Q: What does r2SCAN+SOC give for tetragonal intermetallic PdPb₂ [I4/mcm]?
A: The volume is 23.6 Å³ per atom.
Measurements on it find a volume of 22.95 Å³/atom (diffraction).

Q: What does PET-OMAD-S (machine-learned potential) give for rhombohedral indium oxide (In₃O₂) [R3̄m]?
A: The volume is 17.7 Å³ per atom.

Task: estimate the PBEsol result for tetragonal intermetallic LaAu₂In₂ [I4/mmm].
Answer: volume 23.4 Å³ per atom

Q: What does LDA+U give for orthorhombic Cd1 Hg3 S1 Te3 [Amm2]?
A: The volume is 31.1 Å³ per atom.

Task: estimate the PBEsol result for In2AlPSb2 [Cm] (at 1 GPa).
Answer: volume 28.8 Å³ per atom

Task: estimate the HSE06 result for monoclinic Ge5 Si3 Zr4 [Cm].
Answer: volume 17.5 Å³ per atom

Task: estimate the rigid-ion Morse (force field) result for monoclinic strontium aluminum oxide (SrAl₄O₇) [C2/c] (under biaxial strain of -1% in the (001) plane).
Answer: volume 12.4 Å³ per atom
When unstrained SrAl4O7 (C2/c) is measured, the volume is 13.03 Å³/atom (diffraction).

Q: What does HSE06 give for V4Ni [C2/m]?
A: The volume is 12.4 Å³ per atom.

Q: What does CHGNet 0.3.0 (machine-learned potential) give for Hf3Sn [P63/mmc]?
A: The volume is 21.8 Å³ per atom.

Q: What does SevenNet-l3i5 (machine-learned potential) give for orthorhombic beryllium cadmium oxide (BeCdO₂) [Pmc2₁]?
A: The volume is 11.0 Å³ per atom.

Q: What does PET-OMAD-S (machine-learned potential) give for IrAgCu3 [Cm] (+2.4% biaxial strain in the (001) plane)?
A: The volume is 13.5 Å³ per atom.

Task: estimate the vdW-DF3-opt1 result for trigonal Pt1 S4 Se2 Zr2 [P3m1].
Answer: volume 21.7 Å³ per atom